DFT results

According to r2SCAN meta-GGA, KNa2P in Pmmn has a V/N of 27.8 A^3/atom.
At the DFT (PBEsol) level, CuInLaSe2Te in Pm, #6 shows a V/N of 27.4 A^3/atom.
According to PBEsol+U, AuScSe2 in P3m1 has a V/N of 22.8 A^3/atom.
At the r2SCAN+D3(BJ)-ATM level, O6ScY3 in R3, #146 (uniaxially strained by -1.6% along [0001]) shows a V/N of 13.5 A^3/atom.
According to PET-OMAD-S (machine-learned potential), Ca2ZnAsSb in Cmc21 has a V/N of 24.7 A^3/atom.
At the rev-vdW-DF2 level, O6Se2Zr in P-3m1, #164 ((0001)-plane biaxial strain: -3%) shows a V/N of 15.8 A^3/atom.
According to DFT (PBEsol), BNi2 in I4/mcm, #140 has a V/N of 8.5 A^3/atom. In the lab, it shows a volume of 8.82 Å³/atom (diffraction).
According to r2SCAN meta-GGA, CaFe5 in P6/mmm, #191 has a V/N of 15.4 A^3/atom.